DFT results

Crystal & Symmetry & Case & Theory & Remark & Result & observed \\
\hline
CuAu-ordered CuInSe2 & - & - & PBEsol & - & volume per atom 24.1 Å3/atom & CuInSe2 (I-42d): volume 24.30 Å³/atom (293 K, diffraction) \\
GaGe2SbS5 & P3m1 & - & rev-vdW-DF2 & - & formation energy per atom -0.42 eV/atom & - \\
CdPTe3 & C2/m & uniaxial [100] strain of -2.25% & PBE+D3(BJ) & - & a-axis lattice constant 6.824 Å; unit-cell parameter b 12.20 Å; cell parameter along the c axis 7.412 Å; density ρ 5.912 g/cc; ⟨d_NN⟩ 2.526 Å; shortest center-to-vertex distance in the Cd coordination polyhedron 2.989 Å & - \\
Si2GeSn & P3m1 & biaxially strained by +1.6% in the (11-20) plane & RPBE & - & DOS near E_F (about ±0.2 eV) 0.197 states/eV per atom & - \\
HfSnSe4 & P2/m & - & PBE+D3(BJ) & - & formation energy per atom -0.80 eV/atom & - \\
InGaAs2 & P3m1 & biaxially strained by -1.5% in the (11-20) plane & PET-MAD-S 1.6 (machine-learned potential) & - & elastic strain energy 4.327 meV atom⁻¹; direction-averaged in-plane stress σ_ip (positive for tension) -1.829 GPa & - \\
Pb2HfSnO6 & P4/mmm & - & PBEsol & doubtful & hole eff. mass (directional harmonic avg.) 1.686 mₑ & - \\
NbW2Mo3 & C2/m & +1.6% biaxial strain in the (001) plane, other dimensions held & LDA & doubtful & elastic strain energy 14.73 meV atom⁻¹ & - \\
Hf3Zr3Al6C10 & P-3m1 & - & PET-OMAD-S (machine-learned potential) & - & volume per atom 11.9 Å3/atom & - \\
θ-TaN & - & biaxially strained by +2.4% in the (0001) plane & PBE & - & volume per atom 11.4 Å3/atom & unstrained TaN (P-6m2): volume 10.78 Å³/atom (diffraction) \\
SrCaTa2O6 & Imm2 & - & r2SCAN+rVV10 & - & DOS near E_F (about ±0.2 eV) 0.271 states/eV per atom & - \\
Mo3ReS8 & Imm2 & biaxially strained by +2% in the (001) plane & LDA & - & elastic strain energy 5.764 meV atom⁻¹; direction-averaged in-plane stress σ_ip (positive for tension) 2.486 GPa & - \\
rhombohedral InSe & - & uniaxial [0001] strain of -2% & SevenNet-0+D3(BJ) (machine-learned potential) & - & elastic strain energy 1.038 meV atom⁻¹; applied uniaxial stress (σ > 0 for tension) -0.684 GPa & - \\
Ga3Al3AsP5 & P1 & [100], [001] shear strain component = +4.5% & PBE & - & elastic strain energy 8.073 meV atom⁻¹; shear stress σ_s 2.708 GPa & - \\
Cs2Pt3S2Se2 & Fmm2 & -1.5% uniaxial strain along [100] & HSE06@PBE & - & calculated band-gap energy 2.42 eV & - \\
ZrGeO4 & I-4m2 & biaxially strained by +4.5% in the (110) plane & LDA & - & (110) out-of-plane strain -5.233 % & - \\
KScTi2O6 & Amm2 & - & PW91 & doubtful: it includes the strain energy of another functional's geometry & formation energy per atom -3.04 eV/atom & - \\
rhombohedral FeF3 & R-3c & - & PBEsol & - & calculated minimum direct band gap 1.621 eV & - \\
K2WO4 & C2/m & biaxially strained by +1.6% in the (001) plane & PBEsol & without LO-TO splitting & maximum zone-center phonon frequency (no LO-TO splitting) 921 1/cm & unstrained K2WO4 (C2/m): highest zone-centre phonon 927 cm⁻¹ (powder, Raman spectroscopy) \\
MoB2 & P63/mmc & - & PW91 & - & volume per atom 9.2 Å3/atom & MoB2 (P6/mmm): volume 8.14 Å³/atom (diffraction) \\
PbCd2S3 & Cmmm & - & SevenNet-l3i5 (machine-learned potential) & - & volume per atom 25.9 Å3/atom & - \\
Li2O & Pn-3m & - & PBEsol & - & volume per atom 11.8 Å3/atom & Li2O (Fm-3m): volume 8.23 Å³/atom (diffraction) \\
W2S3Se & Cm & under 3 GPa & PET-OMat-S+D3(BJ) (machine-learned potential) & - & volume per atom 17.3 Å3/atom & - \\
SnSi2Ge3 & I-4m2 & biaxially strained by +3% in the (001) plane & r2SCAN & - & volume per atom 24.4 Å3/atom & - \\